First-principles data

crystal & space group & case & functional & remark & result & lab value \\
\hline
hexagonal La2O2S & P-3m1 & (0001)-plane biaxial strain: +1.6% & DFT-LDA & - & CBM effective mass 0.97 m₀ & - \\
rock-salt HfN & Fm-3m & +2% biaxial strain in the (001) plane & SevenNet-0 (machine-learned potential) & - & wavenumber of the lowest-lying optical phonon at the Brillouin zone centre (negative if imaginary) 308.9 1/cm & - \\
AuAg2Sb & P-3m1 & - & r2SCAN meta-GGA & without LO-TO splitting & highest phonon wavenumber at q = 0 (without LO–TO splitting) 152 1/cm & - \\
tetragonal Al3Ag & P4/mmm & - & DFT (PBEsol) & - & B_0 93 GPa & - \\
InP & - & - & DFT (PBEsol) & without LO-TO splitting & highest phonon wavenumber at q = 0 (without LO–TO splitting) 296 1/cm & highest zone-centre phonon = 305 cm⁻¹ (zinc blende, single crystal, 300 K, Raman scattering) \\
rhombohedral NaSbN2 & R-3m & - & DFT (PBEsol) & - & B_0 108 GPa & - \\
tetragonal Al2RuCo & P4/mmm & 1/1 superlattice & DFT (PBEsol) & - & phonon-limited basal-plane resistivity at 300 K 9.906 μΩ-cm; phonon resistivity ρ_ph parallel to c at T = 300 K 8.874 μΩ-cm; electron-phonon coupling constant λ 0.225; conduction-electron mean free path at 300 K 12.26 nm & - \\
tetragonal ordered Ga0.75Al0.25P & I-42m & - & GLLB-SC & doubtful & CBM effective mass 0.38 m₀ & - \\
zincblende ZnS & - & (001)-plane biaxial strain: +0.8% & r2SCAN+D3(BJ) & - & m_h* (harmonic average over directions) 0.399 m₀; E_strain 0.585 meV atom⁻¹; avg. in-plane stress (+ = tension) 0.699 GPa & unstrained ZnS (zincblende, F-43m): hole mass = 0.59 m_e (300 K) \\
orthorhombic CuIrW2 & Pmm2 & - & PET-OMat-S (machine-learned potential) & - & polycrystalline shear modulus in the Voigt-Reuss-Hill approximation 98.92 GPa; Young's modulus (Voigt–Reuss–Hill average) 264.3 GPa; ν_VRH 0.336; v_L (polycrystal) 4.769 km s⁻¹; v_t (polycrystal) 2.369 km s⁻¹; θ_D^el 323.2 K & - \\
tetragonal Al2RhIr & P4/mmm & - & r2SCAN meta-GGA & - & E_form -1.11 eV/atom & - \\
zincblende BP & - & uniaxially strained by +2% along [111] & SevenNet-l3i5+D3(BJ) (machine-learned potential) & - & E_strain 2.640 meV atom⁻¹; uniaxial stress (tension positive) 3.738 GPa & - \\
hexagonal Cu5Ca & P6/mmm & lattice parameters set to CaPd5 values & WC & - & electronic DOS in a window of about ±0.2 eV centered on the Fermi energy 0.422 states/eV per atom & - \\
Ti2CS & P63/mmc & +1% biaxial strain in the (0001) plane & DFT (PBEsol) & - & lattice parameter a 3.197 Å; lattice parameter c 11.08 Å; density 4.735 g/cm³; mean nearest-neighbor separation 2.234 Å; shortest S–neighbor distance in the first coordination shell 2.487 Å; longest S bond length in the first coordination shell 2.487 Å & unstrained Ti2CS (211 MAX phase, P63/mmc): density = 4.6 g/cm³; unstrained Ti2CS (hexagonal, P63/mmc): a = 3.2, c = 11.2 Å \\
CdCl2-type CdBr2 & - & uniaxially strained by +1.5% along [11-20] & PBE+D3(BJ) & - & E_strain 0.649 meV atom⁻¹; uniaxial stress (tension positive) 0.545 GPa & - \\
rocksalt MgS & - & - & GW (G₀W₀@PBE) & - & computed band gap 4.25 eV & - \\
tetragonal ordered W0.75Mo0.25 & P4/mmm & - & DFT (PBEsol) & - & phonon-limited basal-plane resistivity at 300 K 5.355 μΩ-cm; phonon resistivity ρ_ph parallel to c at T = 300 K 5.338 μΩ-cm; electron-phonon coupling constant λ 0.312; conduction-electron mean free path at 300 K 15.62 nm & - \\
zircon-type ZrSiO4 & - & - & GLLB-SC & - & m_h* (harmonic average over directions) 1.959 m₀ & - \\
orthorhombic ordered Ge0.5Si0.5O2 & Cmmm & lattice parameters set to SnSiO4 values & r2SCAN meta-GGA & - & m_h* (harmonic average over directions) 1.433 m₀ & - \\
Nowotny–Juza ZnLiN & - & - & PET-OMat-S (machine-learned potential) & doubtful & directionally averaged lattice thermal conductivity κ_L at 300 K 12.93 W/m-K; directionally averaged lattice thermal conductivity at 300 K without isotope scattering 14.89 W/m-K & - \\
α-Pd3Nb & - & [001], [110] shear strain component = +2.4% & r2SCAN meta-GGA & - & electronic DOS in a window of about ±0.2 eV centered on the Fermi energy 0.451 states/eV per atom; avg. Fermi velocity v_F 4.763 10⁵ m/s; E_strain 3.102 meV atom⁻¹; shear component of the stress tensor 2.716 GPa & - \\
B2 LuMg & Pm-3m & - & DFT (PBEsol) & - & electronic DOS in a window of about ±0.2 eV centered on the Fermi energy 1.134 states/eV per atom; avg. Fermi velocity v_F 3.723 10⁵ m/s; polycrystalline shear modulus in the Voigt-Reuss-Hill approximation 26.66 GPa; Young's modulus (Voigt–Reuss–Hill average) 67.32 GPa; C11 60.50 GPa; C12 40.64 GPa & - \\
D022 Al3V & I4/mmm & uniaxially strained by -1.6% along [110] & r2SCAN meta-GGA & - & wavenumber of the lowest-lying optical phonon at the Brillouin zone centre (negative if imaginary) 231.1 1/cm & - \\
BN & P-6m2 & - & DFT-LDA & - & average volume per atom 8.6 Å^3/atom & BN (F-43m): volume = 5.91 Å³/atom (diffraction) \\